Computed values

At the HSE06 level, barium metastannate (space group R-3) shows a volume of 16.1 Å³/atom. Experiment gives BaSnO3 (Pm-3m) a volume of 13.87 Å³/atom (diffraction).
At the HSE06 level, Nb2NiBi (space group P21/m) (remark: without LO-TO splitting) shows a highest zone-center phonon frequency of 234 cm-1.